DFT results

We ran DFT-HSE06 on T′-CuLa₂O₄ in #139 (-1.5% biaxial strain in the (100) plane) (remark: without LO-TO splitting) and found that its maximum zone-center phonon frequency (no LO-TO splitting) is 512 1/cm. Experiment gives unstrained CuLa2O4 (Cmce) a highest zone-centre phonon of 684 cm⁻¹ (10 K, infrared reflectance with Kramers-Kronig analysis). When Ni4InGe3 in Im-3m (on the lattice of Ni4AlGe3) is calculated with DFT-r2SCAN (remark: without LO-TO splitting), the maximum zone-center phonon frequency (no LO-TO splitting) is 289 1/cm. When trigonal Sc₃As₂S in #164 is calculated with PET-OMAD-S (machine-learned potential) (remark: without LO-TO splitting), the maximum zone-center phonon frequency (no LO-TO splitting) is 311 1/cm. When hexagonal IrNbP in #189 is calculated with DFT-PBEsol (remark: without LO-TO splitting), the maximum zone-center phonon frequency (no LO-TO splitting) is 427 1/cm. When orthorhombic Mg₄PbSe₅ in #44 (on the lattice of PbCd4Se5) is calculated with DFT-PBEsol (remark: without LO-TO splitting), the maximum zone-center phonon frequency (no LO-TO splitting) is 282 1/cm. We ran SevenNet-l3i5+D3(BJ) (machine-learned potential) on triclinic RuLaCa₂O₆ in #2 (remark: not the ground state; doubtful; without LO-TO splitting) and found that its maximum zone-center phonon frequency (no LO-TO splitting) is 682 1/cm. When orthorhombic SnMgPbTe₃ in #44 is calculated with DFT-PBEsol (remark: without LO-TO splitting), the maximum zone-center phonon frequency (no LO-TO splitting) is 184 1/cm. We ran rVV10 on rhombohedral GeNH₆F in #160 (remark: without LO-TO splitting) and found that its maximum zone-center phonon frequency (no LO-TO splitting) is 2902 1/cm. We ran optPBE-vdW on orthorhombic MoMgO₄ in #63 (remark: without LO-TO splitting) and found that its maximum zone-center phonon frequency (no LO-TO splitting) is 926 1/cm. When tetragonal SnZnCuIr in #119 is calculated with DFT-HSE06 (remark: without LO-TO splitting), the maximum zone-center phonon frequency (no LO-TO splitting) is 196 1/cm. We ran DFT-PBEsol on orthorhombic BaSeBr in #71 (remark: without LO-TO splitting) and found that its maximum zone-center phonon frequency (no LO-TO splitting) is 272 1/cm. We ran DFT-PBEsol on rhombohedral Al₄P₂AsSb in #160 (+3% biaxial strain in the (0001) plane) (remark: without LO-TO splitting) and found that its maximum zone-center phonon frequency (no LO-TO splitting) is 422 1/cm. When monoclinic SbSBr in #12 (at 2 GPa) is calculated with HSE06+D3 (remark: without LO-TO splitting), the maximum zone-center phonon frequency (no LO-TO splitting) is 335 1/cm. We ran EAM (force field) on tetragonal PdNiZr₄ in #97 (remark: without LO-TO splitting) and found that its maximum zone-center phonon frequency (no LO-TO splitting) is 253 1/cm. We ran DFT-HSE06 on CrB-type CaSi in Cmcm (-1% uniaxial strain along [100]) (remark: without LO-TO splitting) and found that its maximum zone-center phonon frequency (no LO-TO splitting) is 388 1/cm. In experiments on CaSi (Cmcm), the highest zone-centre phonon is 355.9 cm⁻¹ (film, micro-Raman at room temperature). When rhombohedral Cd₅SSeTe₃ in #160 (-0.8% uniaxial strain along [0001]) is calculated with DFT-HSE06 (remark: without LO-TO splitting), the maximum zone-center phonon frequency (no LO-TO splitting) is 273 1/cm. When monoclinic AuGeAs₂ in #12 (+1% biaxial strain in the (100) plane) is calculated with DFT-r2SCAN (remark: without LO-TO splitting), the maximum zone-center phonon frequency (no LO-TO splitting) is 252 1/cm. We ran AM05 on Cd3STe2 in Imm2 (-3% biaxial strain in the (001) plane, other dimensions held) (remark: without LO-TO splitting) and found that its maximum zone-center phonon frequency (no LO-TO splitting) is 298 1/cm. When rhombohedral GaIn₃P₃Sb in #160 is calculated with DFT-r2SCAN (remark: without LO-TO splitting), the maximum zone-center phonon frequency (no LO-TO splitting) is 352 1/cm. We ran PET-MAD-S 1.6 (machine-learned potential) on RbIn2BiI6 in R3 (remark: without LO-TO splitting) and found that its maximum zone-center phonon frequency (no LO-TO splitting) is 104 1/cm. When cubic Ga₂Si₂O₇ in #227 (on the lattice of In2Si2O7) is calculated with MACE-MPA-0 (machine-learned potential) (remark: without LO-TO splitting), the maximum zone-center phonon frequency (no LO-TO splitting) is 766 1/cm. When orthorhombic GaIn₄PAs₄ in #44 (-2.4% uniaxial strain along [010]) is calculated with BEEF-vdW (remark: without LO-TO splitting), the maximum zone-center phonon frequency (no LO-TO splitting) is 303 1/cm. We ran PET-OMAD-S (machine-learned potential) on tetragonal CdZnCuMgSe₄ in #82 (at 4 GPa) (remark: without LO-TO splitting) and found that its maximum zone-center phonon frequency (no LO-TO splitting) is 314 1/cm. We ran DFT-PBEsol on monoclinic InTl₃Ba₄P₄ in #8 (remark: without LO-TO splitting) and found that its maximum zone-center phonon frequency (no LO-TO splitting) is 238 1/cm. We ran DFT-r2SCAN on rhombohedral Ga₅N₃P₂ in #160 (remark: without LO-TO splitting) and found that its maximum zone-center phonon frequency (no LO-TO splitting) is 655 1/cm. When tetragonal RuNb₂ in #140 is calculated with DFT (LDA) (remark: without LO-TO splitting), the maximum zone-center phonon frequency (no LO-TO splitting) is 280 1/cm. When anti-CdI2-type Ti₂O (+1% uniaxial strain along [1-100]) is calculated with DFT (LDA) (remark: without LO-TO splitting), the maximum zone-center phonon frequency (no LO-TO splitting) is 527 1/cm. When hexagonal AgTi₄C₂Sb in #187 is calculated with PET-OMat-S (machine-learned potential) (remark: without LO-TO splitting), the maximum zone-center phonon frequency (no LO-TO splitting) is 605 1/cm. When rhombohedral NaRb₄H₅ in #166 is calculated with DFT-r2SCAN (remark: without LO-TO splitting), the maximum zone-center phonon frequency (no LO-TO splitting) is 794 1/cm. We ran DFT-r2SCAN on tetragonal GaZnTiHf in #119 (remark: without LO-TO splitting) and found that its maximum zone-center phonon frequency (no LO-TO splitting) is 247 1/cm. We ran DFT-PBEsol on Mg2Pt6B in Fm-3m (remark: without LO-TO splitting) and found that its maximum zone-center phonon frequency (no LO-TO splitting) is 635 1/cm. We ran DFT-r2SCAN on monoclinic Si₃C₂ in #8 (remark: without LO-TO splitting) and found that its maximum zone-center phonon frequency (no LO-TO splitting) is 939 1/cm.